Simulation summary

AlSiTe3 (C2/m, #12) was studied in r2SCAN+rVV10 (remark: without LO-TO splitting), where its highest Γ-point phonon frequency equals 503 cm^-1. Within DFT-HSE06, KAgCl2 (P-4m2) is found to have a calculated E_g of 1.49 eV. Ga2NAs (R3m, #160) was studied in DFT-PBEsol, where its atomic volume equals 16.7 Å³ per atom. Within PET-OMAD-S (machine-learned potential), B11 TiAu (P4/nmm) is found to have a polycrystalline shear modulus in the Voigt-Reuss-Hill approximation of 68.87 GPa, a Young's modulus (Voigt–Reuss–Hill average) of 179.1 GPa, an elastic stiffness coefficient c11 of 195.7 GPa, an elastic stiffness coefficient c12 of 140.4 GPa, an elastic stiffness coefficient c13 of 113.5 GPa and an elastic stiffness coefficient c33 of 219.9 GPa. Ga2SeS (Pmn21) was studied in DFT-PBEsol, where its lowest ω_opt(Γ) (< 0 if imaginary) equals 53.99 cm^-1. Ir4PdAuZn6 (I4/mmm, #139) was studied in r2SCAN+D3(BJ)-ATM+SOC, where its mean density of states in a window of roughly ±0.4 eV centred on E_F equals 0.451 states/eV per atom. Within DFT-HSE06, CaGeF6 (R-3, #148) is found to have a B_0 of 10 GPa. RuPtGaGe (F-43m, #216) was studied in DFT-PBEsol (remark: without LO-TO splitting), where its highest Γ-point phonon frequency equals 190 cm^-1. Within SevenNet-0 (machine-learned potential), TiMoAgAl (Pmmm, #47) (remark: doubtful: it relaxed to a cell whose proportions differ from the given one's by over 8%) is found to have a B_0 of 128 GPa. AgLa2C3O9F (P-6m2, #187) was studied in r2SCAN+D3(BJ), where its atomic volume equals 12.3 Å³ per atom. Within DFT-r2SCAN, PbCd3Se2Te2 (Cm) is found to have a conduction-band effective mass of 0.25 m0. Cu2SiS3 (Imm2, #44) (biaxially strained by -1.5% in the (010) plane) was studied in DFT-r2SCAN, where its strain energy E_s equals 4.111 meV per atom and its half-trace of the in-plane stress tensor (compression negative) equals -2.554 GPa. stannite Cu2CdGeSe4 (I-42m, #121) (-3.6% biaxial strain in (001), no Poisson relaxation) was studied in DFT-PBEsol (remark: without LO-TO splitting), where its highest Γ-point phonon frequency equals 292 cm^-1. Experiment gives unstrained Cu2CdGeSe4 (Pmn21) a highest zone-centre phonon of 277 cm⁻¹ (powder, 295 K, micro-Raman). Within DFT-r2SCAN, Ge2SnS3Se3 (P3m1, #156) (remark: doubtful: it includes the strain energy of another functional's geometry) is found to have a formation enthalpy of -0.28 eV per atom. Within r2SCAN+D3(BJ), Mg2SeTe (P3m1, #156) (remark: without LO-TO splitting) is found to have a highest Γ-point phonon frequency of 302 cm^-1. Ca2ZnO3 (C2/m, #12) was studied in DFT-PBEsol, where its polycrystalline shear modulus in the Voigt-Reuss-Hill approximation equals 53.53 GPa, its Young's modulus (Voigt–Reuss–Hill average) equals 141.3 GPa, its Voigt-Reuss-Hill Poisson ratio ν_VRH equals 0.320, its longitudinal sound speed in the polycrystalline material equals 6.779 km/s and its shear sound speed (polycrystalline) equals 3.486 km/s.